Calculations on Mn2NbHf [P4/mmm, #123] with PET-OMat-S (machine-learned potential) (remark: without LO-TO splitting) yield a highest phonon wavenumber at q = 0 (without LO–TO splitting) of 256 cm⁻¹.

With MACE-MPA-0+D3(BJ) (machine-learned potential), we obtain for SnPb3O6 [R-3, #148] (+1% uniaxial strain along [11-20]) an E_strained − E_unstrained of 0.625 meV/atom and an axial stress under uniaxial loading (tensile positive) of 1.386 GPa.

With MACE-MPA-0 (machine-learned potential), we obtain for IrCo3Sc2 [R-3m, #166] a maximum zone-centre phonon frequency ω_max of the modelled cell of 281.9 cm⁻¹.

With PET-OMAD-S (machine-learned potential), we obtain for RuAsSe [P2_1/c, #14] an average volume per atom of 17 Å³/atom.

With r2SCAN, we obtain for ZnPb2SSe2 [Imm2, #44] an average volume per atom of 25 Å³/atom.

Calculations on SrSeS [Cmcm, #63] with vdW-DF3-opt1 yield a ΔE_f of -1.4 eV/atom.

With HSE06, we obtain for TaNi2 [P6/mmm] (remark: doubtful: it includes the strain energy of another functional's geometry) a ΔE_f of -0.1 eV/atom.

With LDA, we obtain for InO [I4/mmm] (+2% biaxial strain in the (001) plane) a computed minimum direct band gap of 0.369 eV.

Calculations on Cu2ZnSnS4 [I-4] (-1.5% uniaxial strain along [001]) with vdW-DF2 yield an average volume per atom of 22 Å³/atom. As measured, unstrained Cu2ZnSnS4 (I-4) has a volume of 20.02 Å³/atom (293 K, diffraction).

Calculations on Ru3TiC [Pm-3m, #221] with PBEsol yield a ΔE_f of -0.3 eV/atom.

With GFN1-xTB (tight binding), we obtain for Al3P2As [P3m1, #156] (at 2 GPa) an average volume per atom of 21 Å³/atom.

With LDA, we obtain for NaLiAgP [F-43m] a computed band gap of 0.0 eV.

Calculations on Mg2SrN2 [P-3m1, #164] (+1% biaxial strain in the (0001) plane) with PET-OMAD-S+D3(BJ) (machine-learned potential) yield an E_strained − E_unstrained of 1.987 meV/atom and a mean in-plane stress σ_∥ (positive = tensile) of 2.250 GPa.

With r2SCAN, we obtain for La2Rh3Ni [R-3m] a bulk modulus K of 137 GPa.

With r2SCAN, we obtain for Rh4TiAl3 [P4/mmm, #123] (on the lattice of Mg3TiRh4) a lowest zone-centre optic mode frequency (negative when imaginary) of 112.8 cm⁻¹.

With PBEsol, we obtain for Ag2CuAl [P4mm] a bulk modulus K of 125 GPa.

With HSEsol, we obtain for Pb4O2F2IBr [Cmm2, #35] an average volume per atom of 22 Å³/atom.

With r2SCAN+D4, we obtain for Na2Mg2PBi [P4mm, #99] a ΔE_f of -0.6 eV/atom.

With r2SCAN-L, we obtain for TiMnCoSn [F-43m] (-1.5% biaxial strain in the (001) plane) a N(E) within ~0.2 eV of E_F of 0.164 states/eV per atom, a Fermi-surface average of v_F of 1.413 10⁵ m/s, an E_strained − E_unstrained of 7.293 meV/atom and a mean in-plane stress σ_∥ (positive = tensile) of -5.469 GPa.

With r2SCAN, we obtain for AlSc2K3Sb3H3 [R3, #146] (remark: doubtful) an electron effective mass m* of 1.20 m₀.

Calculations on SnSe (tin selenide) [Fmm2, #42] (at 2 GPa) with LDA yield an average volume per atom of 25 Å³/atom. Measurements on SnSe (Fm-3m) at ambient pressure find a volume of 27.27 Å³/atom (diffraction).

With MACE-MPA-0 (machine-learned potential), we obtain for BeCdSn2Sb2As2 [Fmm2] a Voigt–Reuss–Hill shear modulus of 17.81 GPa, a modulus of elasticity (Hill average) of 47.78 GPa, a maximum zone-centre phonon frequency ω_max of the modelled cell of 482.9 cm⁻¹, an energy of mixing ΔE_mix (reference states: BeCdSn2As4 and BeCdSn2Sb4, both in space group I-42m) of 16.63 meV/atom, a polycrystalline Poisson's ratio ν (Hill average) of 0.342 and an isotropic aggregate V_P of 3.683 km/s.

Calculations on Cd2AuNi [R3m, #160] with r2SCAN yield a lowest zone-centre optic mode frequency (negative when imaginary) of 46.24 cm⁻¹.

Calculations on ScZn3InO6 [R3m] with DSH yield a computed minimum direct band gap of 3.723 eV.